DFT results

formula, symmetry, theory, result, experimental value
C13H10Cl2N2O, #15, r²SCAN+rVV10, mean Bader basin volume (C) 9.9 Å³; mean Bader basin volume (H) 5.6 Å³; mean Bader basin volume (O) 15.4 Å³; mean Bader basin volume (N) 13.9 Å³; mean Bader basin volume (Cl) 31.9 Å³, -
Al3MgSc12, #123, r²SCAN, states at the Fermi level 0.85 per eV per atom, -
C12H12CdN10O2, #14, r²SCAN+rVV10, electron mass (at 7° from c) 3.8 m_e; electron mass (along b) 4.7 m_e; electron mass (at 7° from the normal to the bc plane) 19 m_e, -
AlRhRuSi, #216, r²SCAN, "electrons per atom (filled shells, Si 3p) 2.6; band centre from the Fermi level (filled shells, Si 3p) -5.86 eV", -
BiGaO3, R-3, r²SCAN+rVV10, bulk over shear modulus 1.53; longitudinal sound speed 3.58 km/s; transverse sound speed 2.11 km/s; mean sound speed 2.34 km/s; Debye temperature 286 K; minimum lattice thermal conductivity 0.73 W/(m K), -
In3Ag8Y, #156, r²SCAN, "electrons per atom (filled shells, Y 4d) 2.1; band centre from the Fermi level (filled shells, Y 4d) -2.48 eV; electrons per atom (filled shells, Ag 4d) 9.8; band centre from the Fermi level (filled shells, Ag 4d) -4.99 eV; electrons per atom (filled shells, In 5s) 1.4; band centre from the Fermi level (filled shells, In 5s) -5.19 eV", -
PaHo2Rb2Se6, #12, r²SCAN+rVV10 shifted to the HSE06 gap, refractive index at long wavelengths 2.17; electronic permittivity 4.71; refractive index at 589 nm 2.36; birefringence at long wavelengths 0.163; birefringence at 589 nm 0.320; onset of direct absorption at 1 per μm 2.15 eV, -
Al10Ru2U, #63, r²SCAN, net moment 0.0 μB per atom, -
sanguite (potassium copper trichloride), -, r²SCAN+U, volume 24 Å³ per atom, volume 24.06 Å³/atom (diffraction)
Hf3NbSn2C2, P3m1, r²SCAN, bulk modulus 155 GPa, -
CrIn3Li3Cl8, #12, HSE, sizes of the largest moments within atomic spheres (Cr) 3.48 μB, -
Mo2VFrO8, #164, HSE, calculated least direct gap 2.67 eV; calculated band gap with spin-orbit coupling 2.58 eV, -
SnHgTl2Te4, #121, HSE, calculated least direct gap 0.81 eV; calculated band gap with spin-orbit coupling 0.38 eV; calculated least direct gap with spin-orbit coupling 0.66 eV, -
ScAuAs2, P4/nmm, r²SCAN, colour CIELAB (L*) 78; colour CIELAB (a*) 5; colour CIELAB (b*) 1; colour CIELAB (C*) 5, -
Na2CrCO7P, #11, r²SCAN+U, quadrupole coupling size (Cr) 1.57 MHz; highest NQR line (Cr) 0.792 MHz; field gradient Vzz (C) 2.88 ×10²¹ V/m²; field gradient's asymmetry (C) 0.42; field gradient Vzz (P) -1.08 ×10²¹ V/m²; field gradient's asymmetry (P) 0.35, -
IrRh2, #139, r²SCAN, "electrons per atom (filled shells, Rh 4d) 8.1; band centre from the Fermi level (filled shells, Rh 4d) -3.21 eV; electrons per atom (filled shells, Ir 5d) 7.8; band centre from the Fermi level (filled shells, Ir 5d) -3.87 eV", -
VMn2I6, #12, HSE, calculated band gap 3.0 eV, -
Ga3PtSc4, #25, r²SCAN, states at the Fermi level per eV per atom of its element (Sc 3d) 0.77; states at the Fermi level per eV per atom of its element (Pt 5d) 0.12; states at the Fermi level per eV per atom of its element (Ga 4s) 0.016; states at the Fermi level per eV per atom of its element (Ga 4p) 0.28, -
Ga2ScNaI6, #146, r²SCAN+rVV10, energy of formation -0.9 eV per atom, -
Sn2Al3AuSc3, #189, r²SCAN, shear modulus 39.5 GPa; Young's modulus 103 GPa; Poisson ratio 0.31; density 5.99 g/cm³; hydrostatic bulk modulus 88.0 GPa; universal anisotropy index 0.36, -
PuAg2Tl2Se4, #12, r²SCAN+rVV10, field gradient Vzz (Tl) -3.65 ×10²¹ V/m²; field gradient's asymmetry (Tl) 0.01; field gradient Vzz (Ag) 0.66 ×10²¹ V/m²; field gradient's asymmetry (Ag) 0.61, -
SnTiSe3, #11, r²SCAN+rVV10, "band centre from the Fermi level (filled shells, Se 4p) -3.40 eV", -
TbCu(SO4)(OH)3, Pnma, r²SCAN, effective density of valence states at 300 K 1.7e+20 per cm³; distance to the next valence band of its spin 0.00 eV; distance to the valence top of the other spin 0.34 eV, -
Na3BiSiO7C, #11, r²SCAN, mean electron mass 1.20 electron masses, -
CaYNiS3, Cmcm, r²SCAN, log moment slope with log volume 0.21; hydrostatic bulk modulus 60.5 GPa, -
V2Al2Rb2O9, #2, r²SCAN, energy above hull 31 meV/atom; cohesive energy 5.67 eV/atom; density 3.11 g/cm³, -
Ba6As2PTe, P21/c, r²SCAN+rVV10, states at the Fermi level per eV per atom of its element (Ba 5d) 0.35; states at the Fermi level per eV per atom of its element (As 4s) 0.009; states at the Fermi level per eV per atom of its element (As 4p) 0.070; states at the Fermi level per eV per atom of its element (P 3p) 0.094; states at the Fermi level per eV per atom of its element (Te 5s) 0.011; states at the Fermi level per eV per atom of its element (Te 5p) 0.062, -
TlYSeS, P63mc, r²SCAN+rVV10, energy of formation -1.7 eV per atom, -
W7Ta, #229, r²SCAN, states at the Fermi level per eV per atom of its element (Ta 5d) 0.23; states at the Fermi level per eV per atom of its element (W 5d) 0.30, -
ordered Mg0.5Zn0.5Te, #160, r²SCAN+rVV10, shear modulus 17.5 GPa; Young's modulus 46.3 GPa; Poisson ratio 0.33; density 4.66 g/cm³; hydrostatic bulk modulus 44.2 GPa; universal anisotropy index 0.82, -
Na2UMo2O10, P212121, r²SCAN + spin-orbit coupling, r2SCAN gap with the coupling 2.44 eV, -
Ba3Pd2Ga2, Immm, r²SCAN, mean Bader basin volume (Ba) 30.5 Å³; mean Bader basin volume (Pd) 33.9 Å³; mean Bader basin volume (Ga) 25.4 Å³, -